Simulation summary

When Lu2TaNbN4O2 in Pm is calculated with MACE-MPA-0 (machine-learned potential), the average volume per atom is 13 Å^3/atom. When C3H6N10O3 in P1 (at 6 GPa) is calculated with r²SCAN+D3(BJ), the lattice parameter along the a axis is 3.774 angstrom, the lattice parameter b is 6.649 angstrom, the unit-cell edge length c is 7.004 angstrom, the density is 2.239 g cm⁻³, the average nearest-neighbor distance is 1.185 angstrom and the distance from oxygen to the closest atom in its first coordination shell is 0.994 angstrom. Experiment gives C3H6N10O3 (P1) a = 3.994, b = 6.999, c = 7.979 Å (single crystal, 296 K, single-crystal XRD, on the paper's own axes). We ran DFT (r2SCAN) on Ba3In2O6 in I4/mmm (-1.6% biaxial strain in the (001) plane) and found that its average volume per atom is 17 Å^3/atom. In the lab, unstrained Ba3In2O6 (I4/mmm) shows a volume of 17.29 Å³/atom (diffraction). We ran EV93 on GdNiBi2 in P4/nmm and found that its magnetization M is 1.8 μB per atom. We ran DFT (r2SCAN) on PtSi in P63/mmc and found that its c13 is 119.9 GPa, its c33 is 453.9 GPa, its c44 is 73.21 GPa, its ν (Hill average) is 0.359, its longitudinal sound speed in the polycrystalline material is 4.897 km s⁻¹ and its transverse elastic wave velocity in the polycrystal is 2.299 km s⁻¹. When Co2Ag2Cu in I4mm is calculated with DFT (r2SCAN) (remark: doubtful: it relaxed to a cell whose proportions differ from the given one's by over 8%), the average volume per atom is 14 Å^3/atom. When HfTeHI in R3m is calculated with DFT-LDA, the calculated band-gap energy is 1.3 eV. When YAu2Al in Fm-3m is calculated with DFT (PBEsol), the average volume per atom is 19 Å^3/atom. We ran hybrid DFT (HSE06) on tetradymite (Bi2STe2) in R-3m and found that its calculated smallest direct gap is 0.753 eV. In the lab, it shows a band gap of 0.22 eV (polycrystal, from the Seebeck coefficient against temperature). We ran SevenNet-l3i5 (machine-learned potential) on LaTiAgN in Cmcm and found that its minimum optical phonon frequency ω_min at the Γ point (imaginary modes negative) is 15.31 cm⁻¹. When CaZnAsI in R-3m (+5.4% shear strain between [1-100] and [0001]) is calculated with DFT-LDA, the calculated band-gap energy is 0.5 eV. When Ag4SiGeS6 in P1 is calculated with evGW0@r²SCAN, the calculated smallest direct gap is 2.089 eV. When Ni3AgCuGa3 in Pmm2 (at 12 GPa) is calculated with hybrid DFT (HSE06), the calculated band-gap energy is 0.0 eV. When Cs2AuSb in Cmcm is calculated with DFT (PBEsol) (remark: doubtful), the static dielectric constant ε0 is 13. When WTeO6 in P3 is calculated with DFT (r2SCAN), the average volume per atom is 12 Å^3/atom. When LaCo2Zn2 in I4/mmm is calculated with DFT (r2SCAN), the density of states N(E) averaged over approximately EF ± 0.2 eV is 0.691 states/eV per atom, the VRH shear modulus G is 32.41 GPa, the isotropic Young's modulus in the Voigt–Reuss–Hill (VRH) scheme is 88.05 GPa, the c11 is 154.4 GPa, the c12 is 55.48 GPa and the c13 is 90.25 GPa.